## NdFeAuSi3 [P-6m2, hexagonal]
GGA-PBE results
V/N: 16.5 Å3/atom

## Ga3NPAs [P3m1, trigonal]
GGA-PBE results
D_calc: 4.879 g/cm^3
⟨dNN⟩: 2.198 Å
lattice constant a: 3.744 Å
c: 9.226 Å
mean distance between the Ga site and its first-shell neighbors: 2.273 Å

## rock salt VN
GFN1-xTB (tight binding) results
Voigt–Reuss–Hill shear modulus: 44.22 GPa
isotropic Young's modulus in the Voigt–Reuss–Hill (VRH) scheme: 121.7 GPa
elastic modulus C11: 214.7 GPa
elastic modulus C12: 137.4 GPa
elastic modulus C44: 48.39 GPa
Hill-averaged Poisson ratio: 0.376
lab value: shear modulus 159 GPa (isotropic average), Young's modulus 357 GPa (NaCl type); VN (Fm-3m): C11 533 GPa (film, line-focus acoustic microscopy), C44 133 GPa (film, line-focus acoustic microscopy), Poisson's ratio 0.256 (film, VRH average of measured elastic constants); VN (cubic, Fm-3m): C12 121 GPa (epitaxial single-crystal film on MgO(001), 1.2 um thick, SAW velocity directional variation)

## 6H-ZnS [P63mc, hexagonal]
GGA-PBE results
calculated VBM–CBM gap: 2.04 eV
lab value: band gap 3.84 eV (6H)